{"formula": "ZrRh", "sg": "Pm-3m", "xc": "DFT (r2SCAN)", "volume [Å³ per atom]": 18, "expt.": "volume = 17.89 Å³/atom (diffraction)"}
{"formula": "Ga₂AlBAs₄", "sg": "P3m1, #156", "case": "-4.5% [1-100] uniaxial strain, lateral dimensions fixed", "xc": "hybrid DFT (HSE06)", "remark": "doubtful: the step to a band edge, which was taken from another method's bands, may not hold here", "theoretical smallest direct gap [eV]": 0.529}
{"formula": "GaBSb₂", "sg": "Cm, #8", "xc": "DFT-PBE", "formation energy [eV per atom]": 0.5}
{"formula": "Ag₃Cu₃In₂", "sg": "Pmm2, #25", "case": "under uniaxial strain of -1% in the [100] direction", "xc": "DFT-PBEsol", "density of states within about 0.2 eV of the Fermi level [states/eV per atom]": 0.299, "energy relative to the unstrained cell [meV/atom]": 0.364, "uniaxial stress, positive in tension [GPa]": -0.732}
{"formula": "Hf₃Zr₂C₂N₃", "sg": "R3m, #160", "case": "biaxial ε_∥ = +0.8%, (0001) plane", "xc": "PW91", "volume [Å³ per atom]": 12}
{"formula": "wurtzite indium antimonide", "sg": "P6₃mc, #186", "xc": "DFT-PBE", "density [g/cm³]": 5.382, "mean distance to the nearest neighbour [Å]": 2.870, "lattice constant a [Å]": 4.679, "lattice constant c [Å]": 7.699, "mean distance from the Sb site to its 4 nearest neighbours [Å]": 2.873, "expt.": "InSb (P63mc): a = 4.571, c = 7.522 Å (nanostructure, X-ray diffraction); InSb (cubic, F-43m): density = 5.775 g/cm³ (300 K)"}
{"formula": "AlIn₃Sb₂As₂", "sg": "Cmm2, #35", "case": "at p = 3 GPa", "xc": "DFT (LDA)", "remark": "doubtful: the gap is so narrow that the bands may be crossed or inverted", "theoretical band gap [eV]": 0.1}
{"formula": "hexagonal yttrium disilicide", "case": "in the YGa₂ lattice", "xc": "PET-MAD-S 1.6 (machine-learned potential)", "bulk modulus [GPa]": 64}